Computed values

crystal, symmetry, case, method, remark, result, expt.
Cd3BaO4, Cmmm, -, WC, -, density of electronic states g(E) within roughly 0.2 eV on either side of the Fermi level 0.158 states/eV per atom, -
ordered Rb0.5Na0.5PbBi, P3m1, -, PET-OMat-S (machine-learned potential), -, Hill shear modulus 7.18 GPa; Young's modulus E in the Hill approximation 18.67 GPa; elastic constant C11 26.22 GPa; elastic constant C12 9.67 GPa; elastic constant C13 12.43 GPa; elastic constant C33 19.05 GPa, -
Zr4Pt7Ge6, Im-3m, -, WC, -, density of electronic states g(E) within roughly 0.4 eV on either side of the Fermi level 0.735 states/eV per atom, -
K2VBr6, Fm-3m, ferromagnetic configuration, r2SCAN, doubtful: it includes the strain energy of another functional's geometry, ΔEf -1.54 eV per atom, -
Li5HF4, R-3m, (0001) plane strained biaxially by +1.5%, mBJ, -, hole effective mass mh* harmonically averaged over directions 2.916 m_0, -
CaCu4SbAs, Cmmm, -, PBEsol+SOC, -, density of electronic states g(E) within roughly 0.4 eV on either side of the Fermi level 0.256 states/eV per atom, -
Y2Co5Sb2, P4/mmm, -, PBEsol+SOC, -, magnetic moment 0.46 μB/atom, -
ZrSe3 (zirconium triselenide), P2_1/m, strained +1.5% in shear between [010] and [100], HSE06+D3, -, mean nearest-neighbour distance 2.529 Å; min. Zr–1NN distance 2.723 Å; longest Zr bond length in the first coordination shell 2.870 Å, -
1T-vanadium disulfide, -, (10-10) plane strained biaxially by -1.5%, r2SCAN+D3(BJ), -, cell parameter along the c axis 5.692 Å; mass density 3.885 g/cm³; mean nearest-neighbour distance 2.325 Å; min. V–1NN distance 2.325 Å; longest V bond length in the first coordination shell 2.337 Å; strain perpendicular to the (10-10) plane 0.398 %, "unstrained VS2 (octahedral, P-3m1): a = 3.29, c = 5.66 Å (metal-rich sample)"
HfTa2Fe3, P4/mmm, -, MACE-MPA-0 (machine-learned potential), without LO-TO splitting, highest phonon wavenumber at q = 0 (without LO–TO splitting) 216 cm-1, -
InB2P2Sb, P3m1, lattice parameters set to GaB2P2Sb values, WC+SOC, -, density of electronic states g(E) within roughly 0.2 eV on either side of the Fermi level 0.163 states/eV per atom, -
CrGa, Pm-3m, +0.8% strain applied along the [111] axis, AM05, -, density of electronic states g(E) within roughly 0.4 eV on either side of the Fermi level 0.955 states/eV per atom; largest local magnetic moment (spin contribution) 2.847 Bohr magnetons, -
Pt3Ni4Cu, I4/mmm, -, rVV10, -, atomic volume 13.3 Å^3/atom, -
Cd2ZnS3, Cc, -, Stillinger-Weber (force field), -, atomic volume 23.1 Å^3/atom, -
ordered Al0.5In0.25Ga0.25Se0.5S0.5, Cm, "ordered, space group Cm, 0% unlike pairs", r2SCAN+D3(BJ), doubtful: it relaxed to a cell whose proportions differ from the given one's by over 8%, calculated band gap 1.90 eV, -
Ti5CrSn2O, Cm, -, LAK, -, density of electronic states g(E) within roughly 0.2 eV on either side of the Fermi level 0.734 states/eV per atom, -
CaMnAsH, P4/nmm, -, r2SCAN, doubtful: it includes the strain energy of another functional's geometry, ΔEf -0.68 eV per atom, -
Co4NiPt4Cu, Cm, 1.5 GPa, HSE12s, -, magnetic moment 1.09 μB/atom, -
ordered Ta0.75Nb0.25, Cmcm, strained +2.25% in shear between [001] and [100], r2SCAN, -, density of electronic states g(E) within roughly 0.2 eV on either side of the Fermi level 1.254 states/eV per atom; strain energy per atom 1.925 meV per atom; τ_shear 1.553 GPa, -
alpha-krypton difluoride, -, 1.5 GPa, GLLB-SC, doubtful: the differences between the cells may be largely numerical noise or rounding, average electron effective mass 1.10 m_0, -
Pb2Ti4O9F2, C2/m, (010) plane strained biaxially by -1%, r2SCAN, -, average electron effective mass 1.79 m_0, -
SiTe2 (silicon ditelluride), I4/mcm, -, TASK, -, hole effective mass mh* harmonically averaged over directions 1.229 m_0, -
Ba2IrO4, I4/mmm, "(100) plane strained biaxially by +1.6%, remaining dimensions unchanged", r2SCAN, -, calculated band gap 0.00 eV, "Ba2IrO4 (I4/mmm): band gap = 0.11 eV (film, 295 K, optical absorption edge)"
Ba3Te2O9, R-3m, -, r2SCAN, -, calculated direct band gap 0.592 eV, -